{"compound": "double perovskite Cs2NaInF6", "experimental value": "volume 17.65 Å³/atom (diffraction)", "method": "MACE-MPA-0 (machine-learned potential)", "volume [Å3/atom]": 18.6}
{"compound": "ordered Ge0.25Si0.75O2", "space_group": "Immm", "method": "MACE-MPA-0 (machine-learned potential)", "E_f [eV per atom]": -2.52}
{"compound": "L12 Fe3Ga", "system": "spins ferromagnetic", "experimental value": "Fe3Ga (Pm-3m): volume 12.45 Å³/atom (diffraction)", "method": "DFT-LDA", "volume [Å3/atom]": 11.2}
{"compound": "ordered Mg0.25Zn0.75O", "space_group": "Pm", "method": "rigid-ion Morse (force field)", "relative energy E_rel (reference: Pc ordering) [meV per atom]": 0.241}
{"compound": "Li2BiNbO6", "space_group": "R-3", "system": "at 2 GPa", "method": "r2SCAN meta-GGA", "electron band mass [m₀]": 0.63}
{"compound": "Hf2ZrMoN4", "space_group": "P-6m2", "system": "P-6m2 order with 14% unlike pairs", "method": "DFT-LDA", "density of states N(E) averaged over approximately EF ± 0.4 eV [states/eV per atom]": 0.429}
{"compound": "AgFeO2", "space_group": "R-3m", "system": "+3% uniaxial strain along [1-100]", "method": "DFT (PBE)", "magnetic moment [μB/atom]": 0.26}
{"compound": "fluorite CaF2", "experimental value": "volume 13.59 Å³/atom (diffraction)", "method": "BLYP", "volume [Å3/atom]": 14.4}
{"compound": "ScGa2Al3N6", "space_group": "Cm", "method": "DFT (PBE)", "directionally averaged hole effective mass (harmonic mean) [m₀]": 1.578}
{"compound": "CaPd2As2", "space_group": "I4/mmm", "method": "DFT (PBEsol)", "volume [Å3/atom]": 18.6}
{"compound": "YTaO4", "space_group": "P-4m2", "system": "at 10 GPa", "experimental value": "YTaO4 (P2/c) at ambient pressure: volume 12.22 Å³/atom (diffraction)", "method": "DFT (PBEsol)", "volume [Å3/atom]": 10.7}
{"compound": "LaLuIn2O6", "space_group": "R32", "method": "MACE-MPA-0 (machine-learned potential)", "volume [Å3/atom]": 13.9}
{"compound": "GeS", "system": "nanosheet, +0.5% biaxial strain in its plane", "method": "DFT (PBEsol)", "strain energy per atom [meV per atom]": 0.393, "mean normal membrane stress (tension positive) [N/m]": 0.338}
{"compound": "Pb5C3Ge2", "space_group": "Imm2", "method": "DFT-LDA", "density of states N(E) averaged over approximately EF ± 0.2 eV [states/eV per atom]": 0.086}
{"compound": "InB5As2Sb4", "space_group": "P3m1", "method": "PET-MAD-S 1.6 (machine-learned potential)", "lowest optical-branch frequency at the BZ center (negative for an imaginary mode) [cm-1]": 37.23}
{"compound": "cubic SrF2", "experimental value": "static permittivity 6.5 (300 K, at 500 Hz-100 GHz)", "method": "r2SCAN meta-GGA", "static εr": 6.6}
{"compound": "rutile VO2", "space_group": "P42/mnm", "system": "+2% uniaxial strain along [001]", "method": "DFT (PBEsol)", "density of states N(E) averaged over approximately EF ± 0.2 eV [states/eV per atom]": 0.519, "spin polarization around the Fermi energy [%]": 96.00, "largest on-site spin moment [μ_B]": 1.016, "strain energy per atom [meV per atom]": 4.148, "uniaxial stress σ (positive in tension) [GPa]": 6.865}
{"compound": "ordered ZrS0.5Se0.75Te0.75", "space_group": "P3m1", "method": "rVV10", "E_f [eV per atom]": -1.07}
{"compound": "cubic perovskite RbPbCl3", "system": "at 0.5 GPa", "method": "vdW-DF2", "calculated minimum direct band gap [eV]": 2.127}
{"compound": "ordered Sn0.125Si0.375Ge0.5", "space_group": "Pmm2", "method": "DFT (PBE)", "cell parameter a [Å]": 4.064, "unit-cell parameter b [Å]": 8.146, "unit-cell parameter c [Å]": 5.747, "crystal density [g/cm³]": 4.307, "mean nearest-neighbour distance [Å]": 2.457, "minimum distance from Sn to its nearest neighbors [Å]": 2.612}
{"compound": "W3TaS4Se4", "space_group": "P3m1", "system": "+1.6% biaxial strain in the (0001) plane", "method": "PBE+D3(BJ)", "density of states N(E) averaged over approximately EF ± 0.4 eV [states/eV per atom]": 0.193, "strain energy per atom [meV per atom]": 7.278, "half-trace of the in-plane stress tensor (compression negative) [GPa]": 3.890}
{"compound": "Re2CoSi", "space_group": "F-43m", "method": "r2SCAN meta-GGA", "density of states N(E) averaged over approximately EF ± 0.2 eV [states/eV per atom]": 0.405, "average Fermi velocity [10⁵ m/s]": 4.129, "spin polarization around the Fermi energy [%]": -1.91, "largest on-site spin moment [μ_B]": 1.708}
{"compound": "K4CdAs2", "space_group": "R-3m", "experimental value": "volume 38.42 Å³/atom (diffraction)", "method": "DFT (PBE)", "volume [Å3/atom]": 39.5}
{"compound": "PdSe", "space_group": "P63/mmc", "method": "r2SCAN meta-GGA", "remark": "doubtful: it includes the strain energy of another functional's geometry", "E_f [eV per atom]": -0.30}
{"compound": "Hf2Zn", "space_group": "I4/mmm", "method": "PET-MAD-S 1.6 (machine-learned potential)", "incompressibility [GPa]": 105}
{"compound": "h-BN", "space_group": "P63/mmc", "system": "+1.6% uniaxial strain along [1-100], other dimensions held", "experimental value": "unstrained BN (hexagonal, P63/mmc): band gap 5.9 eV", "method": "GW (G0W0@PBE)", "calculated E_gap [eV]": 4.97}
{"compound": "SbNbBi2I2", "space_group": "P-6m2", "method": "PBE+D3(BJ)", "density of states N(E) averaged over approximately EF ± 0.2 eV [states/eV per atom]": 0.714}
{"compound": "InBSb2", "space_group": "R3m", "system": "at 3 GPa", "method": "r2SCAN meta-GGA", "volume [Å3/atom]": 25.0}
{"compound": "ordered Sn0.25Ge0.5625Si0.1875", "space_group": "P3m1", "system": "-1.5% uniaxial strain along [0001]", "method": "DFT (PBEsol)", "strain energy per atom [meV per atom]": 2.338, "uniaxial stress σ (positive in tension) [GPa]": -1.924}
{"compound": "ordered AlSe0.5S0.5", "space_group": "P3m1", "system": "+3% biaxial strain in the (0001) plane", "method": "r2SCAN+D3(BJ)", "strain perpendicular to the (0001) plane [%]": -1.730}
{"compound": "W2MoSi6", "space_group": "C2/m", "system": "+0.75% uniaxial strain along [100]", "method": "rev-vdW-DF2", "density of states N(E) averaged over approximately EF ± 0.2 eV [states/eV per atom]": 0.093}
{"compound": "ordered Sn0.75Ge0.25O2", "space_group": "C2/m", "system": "+1% biaxial strain in the (001) plane", "method": "DFT (PBE)", "calculated minimum direct band gap [eV]": 0.661}